First-principles data

* Cd4HgS4Te in Cm, -1.6% biaxial strain in the (001) plane: PBEsol E_strain 2.852 meV per atom, direction-averaged in-plane stress σip (positive for tension) -0.984 GPa
* epsilon-Ag3Sn, under biaxial strain of +1% in the (100) plane: HSE06 density of states within about 0.2 eV of the Fermi energy 0.237 states/eV per atom, E_strain 1.591 meV per atom, direction-averaged in-plane stress σip (positive for tension) 1.239 GPa
* monoclinic FeBi2F8 in C2/m, no. 12, under biaxial strain of +1.5% in the (001) plane: r2SCAN+rVV10 largest on-site spin moment 3.529 Bohr magnetons, E_strain 2.176 meV per atom, direction-averaged in-plane stress σip (positive for tension) 1.601 GPa
* trigonal NaIrS2 in P-3m1, no. 164: WC electron band mass 0.37 m_0
* Bi4Ge3O12 in I4/mmm, +1.5% uniaxial strain along [110]: r2SCAN+D3(BJ) V/N 11.9 A^3/atom [experiment: unstrained Bi4Ge3O12 (I-43d): volume 15.22 Å³/atom (diffraction)]
* trigonal Mg3HfRh8 in P3m1, no. 156: vdW-DF density of states within about 0.4 eV of the Fermi energy 0.725 states/eV per atom
* rhombohedral BaSiO3 in R-3m, no. 166, under biaxial strain of +1.5% in the (0001) plane: HSE06 ε⊥ (normal to the (0001) plane) -0.284 %
* tetragonal ScPt2Ga in P4/mmm, no. 123: r²SCAN V/N 16.3 A^3/atom